| Formula | Symmetry | System | measured | Method | Remark | Result |
|---|---|---|---|---|---|---|
| Li2Sn2O5 | Ccc2 | - | - | rigid-ion Morse (force field) | - | mean atomic volume 15.7 Å³/atom |
| Co2P (dicobalt phosphide) | Fm-3m | on the lattice of Ir2P | - | PET-OMat-S (machine-learned potential) | - | softest optical mode frequency at q = 0 (negative if unstable) 175.0 cm-1 |
| Al5P2As3 | R3m | +1% biaxial strain in the (0001) plane, other dimensions held | - | PBE | - | calculated minimum vertical band gap 1.911 eV |
| tetragonal PbTiO3 | P4mm | +1.6% biaxial strain in the (001) plane, other dimensions held | unstrained PbTiO3 (P4mm): electronic permittivity 6.25, refractive index 2.668 (ceramic, at 633 nm) | PBEsol | - | softest optical mode frequency at q = 0 (negative if unstable) 81.68 cm-1; mean high-frequency relative permittivity 7.045; direction-averaged n(0) 2.654; Δn (ne − no) -0.102 |
| HgTe2I | Pmma | - | - | PW91 | doubtful: it includes the strain energy of another functional's geometry | formation energy -0.09 eV atom⁻¹ |
| Al2SbAs | P-4m2 | - | - | PET-OMat-S (machine-learned potential) | - | bulk modulus K 57 GPa |
| wurtzite magnesium telluride | - | +2.4% uniaxial strain along [0001] | - | MACE-MPA-0 (machine-learned potential) | - | energy relative to the unstrained structure 3.177 meV atom⁻¹; uniaxial tensile stress (negative in compression) 1.247 GPa |
| Si3CGe2 | Imm2 | +3% biaxial strain in the (001) plane | - | PBE+SOC | - | DOS near EF (about ±0.2 eV) 0.076 states/eV per atom |
| rock-salt cadmium telluride | - | - | CdTe (F-43m): volume 34.01 Å³/atom (diffraction) | PBEsol | - | mean atomic volume 27.1 Å³/atom |
| Ni2Zn2SbAs | P4mm | - | - | PET-OMat-S (machine-learned potential) | - | c44 46.15 GPa |
| CuPt-ordered InGaAs2 | R3m | +3.6% biaxial strain in the (0001) plane | - | PBEsol | - | energy relative to the unstrained structure 24.15 meV atom⁻¹; half-trace of the in-plane stress tensor (compression negative) 4.084 GPa |
| TiCrN2 | Imma | - | - | LDA | doubtful: it includes the strain energy of another functional's geometry | energy relative to the ordered P4/mmm structure -2.456 meV atom⁻¹ |
| GaAlSb2 | P-4m2 | - | - | PBEsol | - | bulk modulus K 53 GPa |
| HfPtSe4 | P2/m | +3% biaxial strain in the (100) plane, other dimensions held | - | PBE+D3(BJ) | - | mean nearest-neighbour distance 2.590 Å; d_min(Hf–first shell) 2.679 Å; maximum first-shell bond length around hafnium 2.699 Å |
| ScTlSe2 | R-3m | -1.2% uniaxial strain along [0001] | - | PBEsol | - | calculated bandgap 0.26 eV |
| LaNi2GaSi | I4mm | - | - | PET-OMat-S (machine-learned potential) | - | formation energy -0.66 eV atom⁻¹ |